* palladium germanide Pd2Ge [P31m, no. 157], As dopant on a Pd site (11-fold site), 1 in 18: r²SCAN lattice parameter a 6.770 Å, cell length c 3.468 Å, average distance from the dopant site to its 11 nearest neighbors 2.855 Å, ΔV/V (per-atom volumes) 1.572 %
* SrAuIn2Ge [I4mm], Y substituting for Sr, 1 in 5: GGA-PBEsol lattice parameter a 4.488 Å, cell length c 11.77 Å, average distance from the dopant site to its 16 nearest neighbors 3.530 Å, ΔV/V (per-atom volumes) -1.570 %
* GeSi5 [Pmm2, no. 25], B dopant on a Si site (site 3 of 7), 5% B: r²SCAN lattice parameter a 3.829 Å, cell length b 11.42 Å, cell length c 5.438 Å, average distance from the dopant site to its 4 nearest neighbors 2.099 Å, ΔV/V (per-atom volumes) -3.524 %
* Cr3Si-type Mo3Pt: r²SCAN lattice parameter a 4.989 Å, ρ 12.91 g cm⁻³, average nearest-neighbor distance ⟨dNN⟩ 2.568 Å, average distance between Mo and its 14 nearest neighbours 2.899 Å [experiment: a = 4.989 Å (A15)]
* Ru2IrCuAl2 intermetallic [P4/mmm, no. 123]: r²SCAN lattice parameter a 2.960 Å, cell length c 8.993 Å, ρ 10.79 g cm⁻³, average nearest-neighbor distance ⟨dNN⟩ 2.569 Å, min. internuclear distance 2.563 Å
* ZrIrNiAl intermetallic [F-43m, no. 216]: r²SCAN lattice parameter a 6.230 Å, ρ 10.14 g cm⁻³, average nearest-neighbor distance ⟨dNN⟩ 2.698 Å, min. internuclear distance 2.698 Å
* Ga7AlAs7Sb [R3m, no. 160]: r²SCAN lattice parameter a 4.050 Å, cell length c 79.39 Å
* silver zinc manganese sulfide AgZn2MnS4 [I-42m, no. 121], Sb dopant on a S site, 1 in 16: GGA-PBEsol lattice parameter a 5.382 Å, cell length c 11.12 Å, average distance from the dopant site to its 4 nearest neighbors 2.617 Å, ΔV/V (per-atom volumes) 1.860 %
* CsO3Cl [R3m, no. 160]: r²SCAN lattice parameter a 6.415 Å, cell length c 8.173 Å, ρ 3.700 g cm⁻³, average nearest-neighbor distance ⟨dNN⟩ 1.837 Å, min. internuclear distance 1.493 Å [experiment: a = 6.424, c = 8.254 Å (298 K, diffraction), density 3.57 g/cm³]
* Ge9Si [Cm], Sb substituting for Ge (site 4 of 9), 1 in 45: r²SCAN lattice parameter a 13.32 Å, cell length b 4.015 Å, cell length c 9.832 Å, average distance from the dopant site to its 4 nearest neighbors 2.642 Å, ΔV/V (per-atom volumes) 1.566 %
* copper mercury fluoride CuHgF5 [C2/m, no. 12], Ag dopant on a Hg site, 1 in 4: r²SCAN lattice parameter a 7.640 Å, cell length b 7.967 Å, cell length c 3.779 Å, average distance from the dopant site to its 6 nearest neighbors 2.188 Å, ΔV/V (per-atom volumes) -1.610 %
* tantalum cobalt silicide Ta2Co3Si [P63/mmc, no. 194]: r²SCAN lattice parameter a 4.803 Å, cell length c 7.501 Å
* calcium hafnium sulfide CaHf4S8 [R-3m, no. 166], Cr dopant on a Hf site (site 1 of 2), 1 in 8: r²SCAN lattice parameter a 7.245 Å, cell length c 19.95 Å, average distance from the dopant site to its 6 nearest neighbors 2.522 Å, ΔV/V (per-atom volumes) 0.487 %
* AgVF6 [R-3], Au substituting for Ag, 1 in 4: r²SCAN lattice parameter a 5.138 Å, average distance from the dopant site to its 6 nearest neighbors 2.381 Å, ΔV/V (per-atom volumes) 0.017 %
* Al5P4Sb [I-4]: HSE06 lattice parameter a 8.857 Å, cell length c 5.610 Å, ρ 2.872 g cm⁻³, average nearest-neighbor distance ⟨dNN⟩ 2.400 Å, min. internuclear distance 2.374 Å
* L12 Fe3Ge: r²SCAN lattice parameter a 3.666 Å [experiment: a = 3.66 Å (cubic L1_2 (ε1))]